Computed values

According to r²SCAN, against HSE06's band edges, tin on the germanium site (SnGe) in SnGe2O6 [C2/c] has a donor transition level below the conduction band minimum of 3.36 eV and a depth ΔE of the deepest defect level from the closer of Ec and Ev of 0.86 eV.

According to r²SCAN, Pd2Mg2Si [Immm] has a ρ_calc of 5.67 g/cm3, a formation energy ΔEcp relative to the most competing phases of 59 meV per atom, a cohesive energy of the solid of 3.84 eV/atom and a DOS(EF) of 0.30 per eV per atom.

According to r²SCAN+rVV10, AgTlSe [Pnma] has a volume per atom of 24.2 Å³ per atom. Experimentally, it has a volume of 25.11 Å³/atom (diffraction).

At the r²SCAN+U level, Mo2V2O11 [C2/c] shows a heat of formation of -2.01 eV/atom.

At the r²SCAN level, the (103) surface of AgLaOSe [P4/nmm] shows a surface formation energy of 0.75 J m-2.

According to r²SCANh, BiTaO4 [Pnna] has a heat of formation of -2.42 eV/atom.

According to r²SCAN+rVV10, Bi4PbIn4 [I4/m] has a heat of formation of 0.07 eV/atom.

According to r²SCAN, AsPO5 [P212121] has a depth of the hole polaron level of 2.11 eV and a stabilisation energy of the self-trapped hole relative to the delocalised hole of 0.84 eV.

At the rev-vdW-DF2 level, AlSe [R3m] shows a heat of formation of -0.73 eV/atom.

According to r²SCAN, defect chalcopyrite zinc gallium telluride has a ρ_calc of 5.50 g/cm3, a formation energy ΔEcp relative to the most competing phases of -16 meV per atom and a cohesive energy of the solid of 2.78 eV/atom. As measured, ZnGa2Te4 (I-4) has a density of 5.67 g/cm³ (defect chalcopyrite, structure assignment uncertain).

According to the study of a defect (r²SCAN+rVV10, against HSE06's band edges), mercury replacing indium (HgIn) in Al2InAs3 [Cc] has an E_f(defect) at EF = (EV + EC)/2 for the most favorable chemical potentials of 0.42 eV and a formation energy of the defect on its preferred site (Fermi level at midgap, most favourable chemical potentials) of 0.42 eV.

At the HSE level, La2TaNbP4O24S2 [P1] shows a calculated band-gap energy of 4.22 eV.

At the r²SCAN+rVV10 level, SnTlLi6 [R-3m] shows a ρ_calc of 4.25 g/cm3, a formation energy ΔEcp relative to the most competing phases of 12 meV per atom, a cohesive energy of the solid of 2.28 eV/atom and a DOS(EF) of 0.33 per eV per atom.

According to r²SCAN+rVV10, SnCu2Se2S [Cc] has a volume per atom of 21.8 Å³ per atom.

At the r²SCAN level, the (111) surface of ZnHfGe2 [P4/nmm] shows a WF of 4.45 eV.

According to r²SCAN+rVV10, Mg2Sn2Sb3P [C2] has a heat of formation of -0.23 eV/atom.

At the r²SCAN+rVV10 level, KGe3AsP2 [Pnma] shows a B0 of 20 GPa.

At the r²SCAN+U+rVV10 level, CuGdEuO4 [I4mm] shows a heat of formation of -2.77 eV/atom.

According to the study of a defect (r²SCAN, along one configuration coordinate), vanadium replacing molybdenum in MoNb2O8 [P1] has a FWHM of the defect emission band at 300 K of 0.64 eV and a defect electron-phonon coupling strength (Huang-Rhys S) of 15.1.

At the r²SCAN level, Zn2La2O5 [Pnma] shows a volume per atom of 13.9 Å³ per atom.

At the HSE level, Zn3(AsO4)2 [P21/c] shows a calculated minimum direct band gap of 4.56 eV, a calculated band gap with SOC of 4.42 eV, a ρ_calc of 4.48 g/cm3 and a formation energy ΔEcp relative to the most competing phases of 12 meV per atom. Experiment gives Zn3(AsO4)2 (phase not stated) a density of 4.913 g/cm³ (288 K).

At the r²SCAN level, WLa6O12 [R-3] (no spin) shows a volume per atom of 16.0 Å³ per atom.

At the r²SCAN+rVV10 level, ZnMn7N2 [P4/mmm] shows a magnetic moment per atom of 1.15 μB/atom.

According to r²SCAN, InNi4Ce [F-43m] has a shear modulus of 56 GPa and a Young modulus of 150 GPa.

According to r²SCAN, the (001) surface of Al2PdOs [P4/mmm] has a surface formation energy of 2.05 J m-2.

At the r²SCAN+rVV10 level, the (012) surface of Ag2KTe2 [P21/m] shows a surface formation energy of 0.40 J m-2.

At the r²SCAN level, CuBaAs [P63/mmc] shows a magnetic moment per atom of 0.00 μB/atom.

At the r²SCAN level, a neutral nitrogen monovacancy (v_N) in GaV3N [Cmcm] (N-rich) shows a defect formation energy of 3.49 eV.

According to r²SCAN+rVV10, the (01-18) surface of AlAu3Sc4 [R-3m] has a WF of 3.87 eV.

According to r²SCAN+rVV10, Ga2AlTe3 [C2/m] has a heat of formation of -0.43 eV/atom.

At the r²SCAN level, Al4W11 [P-1] shows a heat of formation of 0.04 eV/atom.

According to r²SCAN+U+rVV10, Mn3Pb2O8 [C2/m] has a ρ_calc of 6.96 g/cm3 and a formation energy ΔEcp relative to the most competing phases of -3 meV per atom.